Calculated properties

Task: estimate the DFT-PBEsol result for a neutral Ag-on-La antisite (next to 3 Ag and 4 Ni) in La2NiAg (space group P21/m) (32-atom cell).
Answer: density of states within about 0.4 eV of the Fermi level 0.863 states/eV per atom

Experimentally, MoSSe (Janus 1H monolayer, P3m1) has an optical gap of 1.75 eV (monolayer, 77 K, photoluminescence).
Task: estimate the r²SCAN+D3(BJ)-ATM result for As replacing Se (AsSe) in MoSSe (space group Pnnm, orthorhombic) (1 of 8 replaced) (remark: doubtful: a missing or small moment may come from starting with too little spin, or none).
Answer: theoretical widest gap near the Fermi level 0.583 eV

Task: estimate the DFT-HSE06 result for a neutral Sr vacancy in Sr2MnWO6 (space group P21/c) (40-atom cell, from the pure elements) (remark: not the ground state; doubtful: it includes the strain energy of another functional's geometry).
Answer: formation energy 6.6 eV

Task: estimate the DFT-r2SCAN result for the (010) surface of BaSbAs (space group P21/m) (6.4 Å film).
Answer: mean distance to the nearest neighbour 2.911 Å, distance between the film's outermost nuclei 4.739 Å and shortest distance between two atoms 2.396 Å